First-principles data

Formula  Space group  Case  experiment  Theory  Remark  Result
R-niobium pentoxide  -  -  Nb2O5 (phase not stated): formation enthalpy -455.2 kcal/mol (298 K, combustion calorimetry)  DFT-PBEsol  -  formation enthalpy -2.76 eV atom⁻¹
tetragonal NiAg<sub>2</sub>Cu<sub>4</sub>  I4mm, tetragonal  under 16 GPa  -  DFT-PBEsol  -  unit-cell parameter a 2.702 Å; unit cell dimension c 22.43 Å; mass density 10.72 g/cm³; nearest-neighbor distance averaged over all atoms 2.439 Å; distance from nickel to the closest atom in its first coordination shell 2.367 Å; longest Ni–X distance (X = first-shell neighbor) 2.367 Å
trigonal ordered Hg<sub>0.25</sub>Zn<sub>0.75</sub>S  P3m1, trigonal  -  -  DFT (r2SCAN)  -  m<sub>h</sub>* (harmonic average over directions) 0.472 m0
orthorhombic vanadium pentoxide  Pmm2, orthorhombic  same cell size and shape as Ta<sub>2</sub>O<sub>5</sub>  V2O5 (phase not stated): optical gap 2.2 eV (undoped)  DFT-PBE  -  calculated VBM–CBM gap 0.00 eV
rhombohedral CaCeFe<sub>2</sub>O<sub>6</sub>  R32, rhombohedral  under 4 GPa  -  CHGNet 0.3.0 (machine-learned potential)  -  V/N 11.4 Å³/atom
hexagonal MnNi  P-6m2, hexagonal  -  -  AM05  not the ground state; doubtful  N(E) within ~0.2 eV of E<sub>F</sub> 1.509 states/eV per atom; average band velocity magnitude at E<sub>F</sub> 2.662 10⁵ m/s
α-tin  Fd-3m, cubic  -  volume 34.19 Å³/atom (diffraction)  PET-OMat-S (machine-learned potential)  -  V/N 36.8 Å³/atom
trigonal Pt<sub>2</sub>Co<sub>3</sub>Ge<sub>2</sub>Si<sub>3</sub>  P3m1, trigonal  -  -  DFT-PBEsol  -  N(E) within ~0.2 eV of E<sub>F</sub> 0.863 states/eV per atom; near-E<sub>F</sub> spin polarization -37.05 %; maximum atom-resolved spin moment 1.112 μB
TaSi5C5Sn  P3  -  -  DFT-PBE  -  N(E) within ~0.4 eV of E<sub>F</sub> 0.237 states/eV per atom
normal spinel Mg2SnO4  Fd-3m  at 2.5 GPa  Mg2SnO4 (Fd-3m) at ambient pressure: density 4.74 g/cm³; Mg2SnO4 (H1_1 (spinel type), Fd-3m) at ambient pressure: a = 8.6 Å (diffraction)  DFT-PBEsol  -  unit-cell parameter a 8.535 Å; mass density 4.943 g/cm³; nearest-neighbor distance averaged over all atoms 1.997 Å; distance from oxygen to the closest atom in its first coordination shell 1.969 Å; longest O–X distance (X = first-shell neighbor) 2.066 Å; volumetric strain -1.582 %
orthorhombic SrCaPI  Pmm2, orthorhombic  under 3 GPa  -  PBE+D3(BJ)  -  calculated VBM–CBM gap 0.86 eV
monoclinic Mg<sub>5</sub>Zn<sub>2</sub>O<sub>7</sub>  C2/m, monoclinic  uniaxially strained by +4.5% along [010]  -  DFT-PBEsol  -  minimum optical phonon frequency ω<sub>min</sub> at the Γ point (imaginary modes negative) 131.0 cm-1; average high-frequency dielectric constant 3.799; long-wavelength index of refraction (isotropic average) 1.949
orthorhombic CoMnCSe  Pmn2<sub>1</sub>, orthorhombic  same cell size and shape as CoMnCTe  -  optB86b-vdW  -  calculated VBM–CBM gap 0.00 eV
1T-HfSe2  P-3m1  -  smallest direct gap 2.02 eV (1T, reflectivity)  HSEsol  -  calculated direct band gap 2.099 eV
orthorhombic Ga<sub>3</sub>N<sub>2</sub>As  Imm2, orthorhombic  -  -  DFT-PBEsol  -  polycrystalline shear wave velocity 3.426 km s⁻¹; θ<sub>D</sub> from the mean sound velocity 466.0 K
K2NiF4-type distrontium ruthenate  -  (001) biaxial strain, ε = -0.8%  unstrained Sr2RuO4 (I4/mmm): volume 13.55 Å³/atom (100 K, diffraction)  DFT-PBE  -  V/N 13.8 Å³/atom
tetragonal WSi2  I4/mmm  -0.5% biaxial strain in the (100) plane  unstrained WSi2 (I4/mmm): density 9.8 g/cm³; unstrained WSi2 (tetragonal, I4/mmm): c = 7.829 Å  DFT-PBEsol  -  unit cell dimension c 7.775 Å; mass density 10.02 g/cm³; nearest-neighbor distance averaged over all atoms 2.584 Å; distance from tungsten to the closest atom in its first coordination shell 2.600 Å; longest W–X distance (X = first-shell neighbor) 2.602 Å; lattice strain perpendicular to the (100) planes 0.261 %
orthorhombic TaMo  Cmmm, orthorhombic  (001) biaxial strain, ε = -0.8%  -  EAM (force field)  -  V/N 16.5 Å³/atom
rhombohedral Ru<sub>2</sub>NiCu  R3m, rhombohedral  -  -  PET-OMat-S (machine-learned potential)  -  minimum optical phonon frequency ω<sub>min</sub> at the Γ point (imaginary modes negative) 91.40 cm-1
hexagonal YSeH  P-6m2, hexagonal  [11-20] axis strained by +2.4%, remaining dimensions unchanged  -  DFT-PBEsol  -  minimum optical phonon frequency ω<sub>min</sub> at the Γ point (imaginary modes negative) 182.8 cm-1
rhombohedral NaMg<sub>2</sub>As<sub>2</sub>  R-3m, rhombohedral  -  -  rev-vdW-DF2  -  formation enthalpy -0.38 eV atom⁻¹
Ga6AlP3As4  R3m  +3% uniaxial strain along [11-20]  -  DFT-PBEsol  -  unit-cell parameter a 3.940 Å; unit cell dimension c 67.19 Å; mass density 4.536 g/cm³; nearest-neighbor distance averaged over all atoms 2.397 Å; distance from gallium to the closest atom in its first coordination shell 2.356 Å; longest Ga–X distance (X = first-shell neighbor) 2.451 Å
hexagonal Lu<sub>2</sub>GaScS<sub>6</sub>  P-6m2, hexagonal  -  -  MACE-MPA-0 (machine-learned potential)  -  V/N 22.8 Å³/atom
trigonal Au<sub>5</sub>PdSn<sub>6</sub>  P-3m1, trigonal  -  -  vdW-DF  -  formation enthalpy -0.10 eV atom⁻¹